compound, symmetry, case, experiment, theory, result
lead hafnate (PbHfO3), Ima2, applied [001]–[010] shear of +3%, -, PET-MAD-S 1.6 (machine-learned potential), strain energy Es 2.101 meV atom⁻¹; shear stress 1.496 GPa
ordered HgSe0.6Te0.4, Imm2, under 1 GPa, -, BEEF-vdW, mean atomic volume 33.4 Å³/atom
SrCaFeN2, C2/m, -, -, GGA-PBEsol, harmonic average of the effective mass of holes over crystal directions 0.907 m_0; maximum local spin moment 2.073 Bohr magnetons
iron mononitride (FeN), I4/mmm, -, FeN (F-43m): volume = 9.99 Å³/atom (diffraction), GGA-PBEsol, mean atomic volume 8.1 Å³/atom
alpha-carbon monoxide, -, -1.2% [001] uniaxial strain, "CO (P213): refractive index = 1.3 (film, at 632.8 nm, 20 K, laser interferometry)", DD-RSH-CAM, strong-absorption edge at α = 10 × 10⁴ cm⁻¹ 13.16 eV; reflectance at 589 nm 1.515 %; index of refraction at 589 nm 1.281; extinction coefficient κ (λ = 589 nm) 0.000; index of refraction at 193 nm 1.311; extinction coefficient κ (λ = 193 nm) 0.000
scandium indium gallium nitride Sc3InGaN5, Imm2, -, -, HSE, distance from Ga to its farthest first-shell neighbor 2.260 Å
Sn2N2Se, P63/mmc, -, -, HSE, mean density of states in a window of roughly ±0.2 eV centred on EF 0.079 states/eV per atom
Au-Pd compound AuPd3, Cmmm, -, -, LDA, computed bandgap energy 0.00 eV